With PET-OMAD-S (machine-learned potential), we obtain for Hg8Se3Te5 (space group P3m1) (remark: without LO-TO splitting) an ω_max(Γ) of 163 cm⁻¹.
In experiments on unstrained Sc2Ge2O7 (C2/m), the refractive index is 1.847. Calculations on thortveitite-type Sc2Ge2O7 ((100) biaxial strain, ε = -1.5%) with r2SCAN+D3(BJ)-ATM yield a mean high-frequency relative permittivity of 3.587 and an isotropically averaged refractive index n(λ → ∞) of 1.894.
Calculations on BaLa2Pt3Sn3 (space group R32) with rev-vdW-DF2 yield a ΔHf of -0.91 eV atom⁻¹.
Calculations on Ca2Zn3O5 (space group R3m) with rVV10 yield a reciprocal of the direction-averaged inverse hole effective mass of 0.962 m_e.
Calculations on Mg4Mn4Sn3Ge (space group I4mm) with PBEsol+DMFT yield a largest persistent d-electron local moment in the paramagnet of 3.398 μB and a largest equal-time local magnetic moment of any d shell of 3.564 μB.
Calculations on RbNaTeCl6 (space group P312) (-1.2% uniaxial deformation along [1-100]) with r²SCAN yield an average transverse strain of 0.522 %.
In experiments on unstrained BeGeN2 (Pmc21), the band gap is 4.9 eV (powder, diffuse reflectance). Calculations on BeGeN2 (space group I-42d) ((001) biaxial strain, ε = +0.8%) with HSE yield a calculated band-gap energy of 4.47 eV.
As measured, ZnS0.2Se0.8 (P63mc) has a band gap of 2.84 eV (nanostructure, UV-vis absorption edge). Calculations on Zn5SSe4 (space group R3m) (-2.4% biaxial strain in the (11-20) plane) with HSE yield a calculated min. direct gap of 2.554 eV.
Calculations on BaAg2SiSe2S2 (space group Fmm2) with HSE yield a mean shortest distance from S to any other atom of 2.121 Å.
Calculations on SrWO3 (space group Pm-3m) with BEEF-vdW yield a near-Fermi-level density of states (DOS, window half-width ≈ 0.4 eV) of 0.370 states/eV per atom.
Calculations on Sr3CaSe8 (space group P2) (+2.4% uniaxial deformation along [001]) with PET-MAD-S 1.6+D3(BJ) (machine-learned potential) yield an elastic strain energy of 1.220 meV atom⁻¹ and a uniaxial tensile stress (negative in compression) of 0.579 GPa.
Calculations on HgScAu2Si2 (space group P-6m2) ((0001) biaxial strain, ε = +3%) with r²SCAN yield an atomic volume of 19.0 Å³ per atom.
With AM05, we obtain for Li2ScGaSe4 (space group I-4) (remark: without LO-TO splitting) an ω_max(Γ) of 329 cm⁻¹.
With GGA-PBEsol, we obtain for Zr2Nb2Pd (space group I4/mmm) a ΔHf of -0.31 eV atom⁻¹.
Calculations on ZnGaAlSeTe3 (space group P1) with SevenNet-l3i5 (machine-learned potential) yield a ΔHf of -0.51 eV atom⁻¹.
With PET-OMAD-S (machine-learned potential), we obtain for AuSn2In (space group I4/mmm) (remark: doubtful: it relaxed to a cell whose proportions differ from the given one's by over 8%) an elastic tensor component C11 of 15.20 GPa, an elastic tensor component C12 of 105.3 GPa, an elastic tensor component C13 of 54.85 GPa, an elastic tensor component C33 of 66.33 GPa and an elastic tensor component C44 of -0.75 GPa.
Calculations on CrSnO2 (space group P63/mmc) (+0.75% biaxial strain in the (11-20) plane) with HISS yield a calculated band-gap energy of 0.00 eV.
Calculations on TiTa2C3 (space group Immm) with MS2 yield a calculated band-gap energy of 0.00 eV.
Calculations on W3Cu2 (space group I4/mmm) with r²SCAN yield a near-Fermi-level density of states (DOS, window half-width ≈ 0.2 eV) of 0.702 states/eV per atom.
Calculations on Mg3BN3 (space group P4/mmm) ((001) biaxial strain, ε = -1.6%) with r²SCAN yield a calculated band-gap energy of 0.79 eV.
Calculations on GaAlO2 (space group R-3m) (+2.4% uniaxial strain along [1-100]) with rev-vdW-DF2 yield an atomic volume of 10.8 Å³ per atom.
Calculations on ScTi2N2 (space group Immm) with GGA-PBEsol (remark: without LO-TO splitting) yield an ω_max(Γ) of 582 cm⁻¹.
With HSE, we obtain for Rb3K3Te2SSe3 (space group R3) a calculated band-gap energy of 1.57 eV.
With GGA-PBEsol, we obtain for pyrochlore Lu2Zr2O7 (space group Fd-3m) (remark: without LO-TO splitting) an ω_max(Γ) of 774 cm⁻¹.